Computed values

compound, symmetry, system, method, cell volume per atom [A^3/atom], measured
monoclinic Al6Nb, C2/m, -1.6% uniaxial strain along [001], DFT-HSE06, 16, -
monoclinic Cr2Mg2O7, C2/m, spins parallel, DFT-PBEsol, 12, -
andalusite (Al2SiO5), -, at 4 GPa, DFT-r2SCAN, 10, "Al2SiO5 (Pnnm) at ambient pressure: volume 10.70 Å³/atom (298 K, diffraction)"
orthorhombic ReWNb2S8, Pmm2, -, r2SCAN+rVV10, 19, -